When LaAuO3 in Pm-3m, #221 is calculated with vdW-DF-cx, the Hill-averaged Poisson ratio is 0.393.

When Ta2Ir5Rh in Amm2, #38 is calculated with r²SCAN (remark: doubtful: it includes the strain energy of another functional's geometry), the E_form is -0.7 eV per atom.

When NaScSn2O6 in R3, #146 is calculated with HSE, the volume per atom is 12 Å³/atom.

We ran SCC-DFTB+LJ (tight binding) on C9H5N in P-1 (at 4 GPa) (remark: doubtful) and found that its CBM effective mass is 8.45 m₀.

We ran GGA-PBEsol on BiAt3 in R-3 (remark: doubtful: it includes the strain energy of another functional's geometry) and found that its E_form is -0.5 eV per atom.

We ran HSE on BaLaBiZrO6 in R3, #146 and found that its mass density is 6.678 g cm⁻³, its avg. NN distance rNN is 2.185 Å, its cell length a is 6.142 Å, its lattice constant c is 15.36 Å and its avg. NN distance at the Ba site (6 neighbors) is 2.681 Å.

We ran GGA-PBEsol on Y3Sc3C2 in C2/m, #12 (C2/m order with 50% unlike pairs) and found that its volume per atom is 22 Å³/atom.

When GeSn11 in P31m, #157 (+1.5% shear strain between [0001] and [1-100]) is calculated with GFN1-xTB (tight binding), the energy relative to the unstrained structure is 0.403 meV/atom and the τ is 0.253 GPa.

We ran HSE on Hf5C4N in Immm, #71 and found that its E_form is -1.3 eV per atom.

When TiPt7 in I4/mmm, #139 is calculated with EAM (force field), the elastic constant C44 is 69.56 GPa, the Hill-averaged Poisson ratio is 0.398, the polycrystalline longitudinal sound velocity is 4.091 km s⁻¹, the isotropic aggregate VS is 1.684 km s⁻¹ and the Debye temperature from elastic wave velocities is 228.7 K.

We ran HSE on Fe5Al3 in Im-3m (-1% biaxial strain in the (001) plane) and found that its computed band gap is 0.0 eV.

We ran PET-MAD-S 1.6+D3(BJ) (machine-learned potential) on tetradymite-type Sb2SeTe2 and found that its E_form is -0.2 eV per atom.

We ran r²SCAN on LuNiC2 in P4/nmm, #129 and found that its bulk modulus B is 192 GPa.

When FeRuPt4Ni4 in P4mm, #99 is calculated with PET-OMat-S (machine-learned potential), the E_form is -0.1 eV per atom.

When C2H6N4Se2 in P21/c, #14 (at 1.5 GPa) is calculated with r2SCAN+D3(BJ), the volume per atom is 11 Å³/atom.

We ran LAK on infinite-layer SrCuO2 in P4/mmm (-3.6% biaxial strain in the (100) plane) and found that its electronic DOS in a window of about ±0.2 eV centered on the Fermi energy is 0.176 states/eV per atom and its Fermi velocity averaged over the Fermi surface is 6.788 10⁵ m/s.

We ran Stillinger-Weber (force field) on HgZnSeTe in Pmn21, #31 and found that its volume per atom is 28 Å³/atom.

When IrCu5 in P4/mmm is calculated with PET-OMAD-S (machine-learned potential), the Voigt–Reuss–Hill shear modulus is 68.31 GPa, the Young's modulus (Voigt–Reuss–Hill average) is 182.0 GPa, the elastic constant C11 is 263.9 GPa, the elastic constant C12 is 147.4 GPa, the elastic constant C13 is 155.3 GPa and the elastic constant C33 is 198.4 GPa.

When RuInO4 in P21/c, #14 is calculated with mTASK, the net magnetization is 0.5 μB per atom.

When Fe6GaGe in P-6m2, #187 (-3% biaxial strain in the (0001) plane, other dimensions held) is calculated with r²SCAN, the net magnetization is 1.8 μB per atom.

When TaRuCo2 in I4/mmm, #139 (-1.6% biaxial strain in the (001) plane) is calculated with GGA-PBEsol, the volume per atom is 12 Å³/atom.

When GeBi2S2Te2 in Pmm2, #25 is calculated with OFR2 (remark: doubtful: it includes the strain energy of another functional's geometry), the E_form is -0.1 eV per atom.

We ran HSE on CsRb3S2 in P-4m2 and found that its CBM effective mass is 0.36 m₀.

When BaCdH4F8 in F222, #22 is calculated with LDA, the computed Eg^dir is 5.357 eV.

We ran r²SCAN on VInO3 in P63/mmc, #194 and found that its mass density is 5.767 g cm⁻³, its avg. NN distance rNN is 2.090 Å, its cell length a is 3.447 Å, its lattice constant c is 11.96 Å and its avg. NN distance at the In site (5 neighbors) is 2.057 Å.

We ran MACE-MPA-0+D3(BJ) (machine-learned potential) on Sb3Cl14Br in I4/m (remark: without LO-TO splitting) and found that its highest phonon wavenumber at q = 0 (without LO–TO splitting) is 378 1/cm.

When TiZnGa2 in P4/mmm, #123 is calculated with optB86b-vdW, the electronic DOS in a window of about ±0.2 eV centered on the Fermi energy is 0.293 states/eV per atom and the Fermi velocity averaged over the Fermi surface is 6.532 10⁵ m/s.

When NiPtAg4Cu10 in Pm, #6 (+3% uniaxial strain along [001]) is calculated with MVS, the electronic DOS in a window of about ±0.4 eV centered on the Fermi energy is 0.374 states/eV per atom.

When YTi2N3 in I4/mmm, #139 (+1% biaxial strain in the (001) plane) is calculated with PET-OMat-S (machine-learned potential), the energy relative to the unstrained structure is 3.090 meV/atom and the average of the two in-plane principal stresses (tension taken as positive) is 4.243 GPa.

When Ti4GaC2S in P-6m2 is calculated with HSE, the volume per atom is 13 Å³/atom.

When cadmium cyanamide (CdCN2) in R-3m, #166 (-0.8% biaxial strain in the (0001) plane) is calculated with vdW-DF3-opt1, the volume per atom is 13 Å³/atom. As measured, unstrained CdCN2 (R-3m) has a volume of 13.10 Å³/atom (diffraction).

When Na2SiMoN4 in I-4 is calculated with PET-OMat-S (machine-learned potential), the elastic constant C44 is 64.33 GPa, the Hill-averaged Poisson ratio is 0.247, the polycrystalline longitudinal sound velocity is 6.573 km s⁻¹, the isotropic aggregate VS is 3.812 km s⁻¹ and the Debye temperature from elastic wave velocities is 525.4 K.